First-principles data

[r2SCAN] Ca4CoO6 (space group No. 167) (remark: the magnetic order is undecided): largest atomic moment = 0.87 μB, magnetisation = 0.09 T, lead of parallel spins over the best other order = 0.0 meV per magnetic atom
[r2SCAN] double perovskite Ba2O6ReZn: largest atomic moment = 0.45 μB, magnetisation = 0.09 T, lead of parallel spins over the best other order = 13 meV per magnetic atom; vs observed: saturation moment per atom = 0.024 μB (powder, 2 K, SQUID magnetometry)
[r2SCAN] GdMnAl4 (space group Pmma): largest atomic moment = 7.18 μB, magnetisation = 0.58 T, size of the spin polarisation at Fermi level = 69 %, lead of parallel spins over the best other order = -64 meV per magnetic atom
[r2SCAN] Tm6ReO12 (space group R-3) (remark: 4f moments left out; the magnetic order is undecided): largest atomic moment = 0.46 μB, magnetisation = 0.05 T, lead of parallel spins over the best other order = 0.0 meV per magnetic atom
[r2SCAN+U+rVV10] CuO8P2V (space group No. 2): largest atomic moment = 0.81 μB, magnetisation = 0.00 T, lead of parallel spins over the best other order = -19 meV per magnetic atom
[r2SCAN] Cu3O12V4 (space group No. 204): largest atomic moment = 0.47 μB, magnetisation = 0.06 T, size of the spin polarisation at Fermi level = 100 %
[r2SCAN+rVV10] La4Si2I (space group R-3m): largest atomic moment = 0.24 μB, size of the spin polarisation at Fermi level = 0.00 %
[r2SCAN+U] CdF48Mn23 (space group No. 1): largest atomic moment = 4.24 μB, magnetisation = 0.06 T, lead of parallel spins over the best other order = -17.2 meV per magnetic atom